Calculated properties

Within DFT (r2SCAN), SnS2 (Fdd2) is found to have a volume of 32.1 Å³/atom.

Within r2SCAN-L, Ga6Cu3Ca2 (R-3c) is found to have a volume of 17.4 Å³/atom.

Within DFT (r2SCAN), HfTe5 (Cmcm) is found to have a volume of 35.4 Å³/atom. Experiment gives it a volume of 32.95 Å³/atom (diffraction).

D024 Pd3Ti was studied in DFT (r2SCAN), where its volume equals 14.8 Å³/atom. When Pd3Ti (Pm-3m) is measured, the volume is 13.94 Å³/atom (diffraction).

Ru6NbSc5 (P-3m1) was studied in DFT (r2SCAN), where its volume equals 16.1 Å³/atom.

Within DFT (r2SCAN), AlZr3C2 MAX phase (P63/mmc) is found to have a volume of 16.0 Å³/atom.

In4K14O13 (P21/c) was studied in r2SCAN+rVV10, where its volume equals 20.2 Å³/atom.

Al5Ti4 (I4/mmm) was studied in DFT (r2SCAN), where its volume equals 16.0 Å³/atom.

Within hybrid DFT (HSE06), zircon-type ScAsO4 (I41/amd) is found to have a volume of 11.5 Å³/atom.

Within DFT (r2SCAN), Er2FeGa8 (P4/mmm) is found to have a volume of 17.6 Å³/atom.

Within hybrid DFT (HSE06), Sr2GeO4 (Pna21) is found to have a volume of 15.0 Å³/atom.

Within DFT (r2SCAN), Co3FeYB (P6/mmm) is found to have a volume of 12.6 Å³/atom.

Within r2SCAN+D4, GeAs2Te4 (R-3m) is found to have a volume of 27.6 Å³/atom.

CrPd2Cu (P4/mmm) was studied in DFT (r2SCAN), where its volume equals 14.0 Å³/atom.

Cu5FeSc6 (Immm) was studied in DFT (r2SCAN), where its volume equals 16.8 Å³/atom.

ScHf2NbCo8 (R3m) was studied in DFT (r2SCAN), where its volume equals 13.4 Å³/atom.

Within DFT (r2SCAN), Al13Ba7 (P-3m1) is found to have a volume of 27.3 Å³/atom. As measured, it has a volume of 27.82 Å³/atom (293 K, diffraction).

zircon-type VEuO4 was studied in DFT (r2SCAN), where its volume equals 13.9 Å³/atom.

Within r2SCAN+rVV10, Zn4MgSe5 (I-4) is found to have a volume of 23.1 Å³/atom.

Within DFT (r2SCAN), D03 GaFe3 is found to have a volume of 12.2 Å³/atom. Measurements on GaFe3 (Pm-3m) find a volume of 12.45 Å³/atom (diffraction).

Within DFT (r2SCAN), Mg3SeS2 (P-3m1) is found to have a volume of 18.6 Å³/atom.

polar Dion–Jacobson phase Nb2NdCsO7 was studied in DFT (r2SCAN), where its volume equals 15.3 Å³/atom. In the lab, Nb2NdCsO7 (Pmc21) shows a volume of 15.13 Å³/atom (diffraction).

Within r2SCAN+rVV10, LaCu2In2 (P21/m) (no spin) is found to have a volume of 21.2 Å³/atom.

CsMnH3 (P63/mmc) was studied in DFT (r2SCAN), where its volume equals 18.2 Å³/atom.

Within DFT (r2SCAN), WBaN3 (P21/c) is found to have a volume of 16.8 Å³/atom.

In7Ba2Ge (P4mm) was studied in DFT (r2SCAN), where its volume equals 29.5 Å³/atom.

Within DFT (r2SCAN), Sc5P3 (P63/mcm) is found to have a volume of 18.0 Å³/atom.

Ge2SiS6 (C2/c) was studied in r2SCAN+rVV10, where its volume equals 23.1 Å³/atom.

Within r2SCAN+rVV10, HfW2O8 (C2/c) is found to have a volume of 12.6 Å³/atom.

Within DFT (r2SCAN), Sc2CoZn (P4/mmm) is found to have a volume of 17.1 Å³/atom.

Within r2SCAN+rVV10, CuCl2 (P-1) is found to have a volume of 20.4 Å³/atom. In experiments on CuCl2 (C2/m), the volume is 21.92 Å³/atom (diffraction).

Mn2NiTe4 (Fd-3m) was studied in DFT (r2SCAN), where its volume equals 25.1 Å³/atom.